Volume: calculated and measured

### Cs2CeCl6 (P-3m1)
| source | value | notes |
|---|---|---|
| PBEsol+D3(BJ) | 29.52 Å³/atom | calculated |
| MACE-MPA-0+D3(BJ) (machine-learned potential) | 33.02 Å³/atom | calculated |
| OFR2 | 31.21 Å³/atom | calculated |
| r²SCAN | 33.26 Å³/atom | calculated |
| HSE | 34.35 Å³/atom | calculated |
| PET-OMat-S (machine-learned potential) | 35.47 Å³/atom | calculated |
| r2SCAN+rVV10 | 31.71 Å³/atom | calculated |
| GGA-PBEsol | 31.78 Å³/atom | calculated |
| measured | 32.48 Å³/atom | diffraction |

### Na(H3PO4)(H2PO4) (P21/c)
| source | value | notes |
|---|---|---|
| r²SCAN | 10.73 Å³/atom | calculated |
| measured | 10.79 Å³/atom | diffraction |
| measured | 10.69 Å³/atom | diffraction |

### C8H7Br3N2O3 (P-1)
| source | value | notes |
|---|---|---|
| r2SCAN+rVV10 | 12.84 Å³/atom | calculated |
| measured | 13.27 Å³/atom | 273 K, diffraction |

### NaBe4SbO7 (P63mc)
| source | value | notes |
|---|---|---|
| a learned potential, on a structure that the potential relaxed and DFT didn't, by a learned potential, on a structure that it relaxed and DFT didn't | 8.6 Å³/atom | calculated |
| measured | 8.89 Å³/atom | diffraction |

### RbAmO2(CO3) (P63/mmc)
| source | value | notes |
|---|---|---|
| r²SCAN | 15.06 Å³/atom | calculated |
| measured | 14.84 Å³/atom | diffraction |

### Tb3Mn3Ga2Si (P-62m)
| source | value | notes |
|---|---|---|
| r²SCAN | 20.21 Å³/atom | calculated |
| measured | 20.09 Å³/atom | diffraction |

### Co3O2(BO3) (Pbam)
| source | value | notes |
|---|---|---|
| r2SCANh | 9.06 Å³/atom | calculated |
| r2SCAN+rVV10 | 8.98 Å³/atom | calculated |
| HSE | 9.1 Å³/atom | calculated |
| r2SCAN+U | 9.21 Å³/atom | calculated |
| measured | 9.47 Å³/atom | diffraction |
| measured | 9.17 Å³/atom | diffraction |

### C6H4B2O4 (Pbca)
| source | value | notes |
|---|---|---|
| r2SCAN+rVV10 | 9.86 Å³/atom | calculated |
| measured | 10.49 Å³/atom | 150 K, diffraction |

### ErBiW2O9 (Pnma)
| source | value | notes |
|---|---|---|
| GGA-PBEsol | 13.46 Å³/atom | calculated |
| r²SCAN | 13.57 Å³/atom | calculated |
| MS2 | 13.48 Å³/atom | calculated |
| LDA | 13.05 Å³/atom | calculated |
| PBE0 | 13.6 Å³/atom | calculated |
| r2SCANh | 13.48 Å³/atom | calculated |
| AM05 | 13.58 Å³/atom | calculated |
| HSE | 13.6 Å³/atom | calculated |
| measured | 13.79 Å³/atom | 293 K, diffraction |

### Sc3IrC4 (C2/m)
| source | value | notes |
|---|---|---|
| r²SCAN | 11.61 Å³/atom | calculated |
| GGA-PBE | 11.7 Å³/atom | calculated |
| measured | 11.57 Å³/atom | diffraction |

### Cs7Ca4(N3)15 (P-1)
| source | value | notes |
|---|---|---|
| r²SCAN | 17.98 Å³/atom | calculated |
| measured | 17.97 Å³/atom | diffraction |

### half-Heusler TmNiSb
| source | value | notes |
|---|---|---|
| GGA-PBEsol | 20.44 Å³/atom | calculated |
| PET-OMat-S (machine-learned potential) | 20.74 Å³/atom | calculated |
| GGA-PBE | 20.8 Å³/atom | calculated |
| r2SCAN+rVV10 | 20.13 Å³/atom | calculated |
| r²SCAN | 20.32 Å³/atom | calculated |
| measured | 20.26 Å³/atom | diffraction |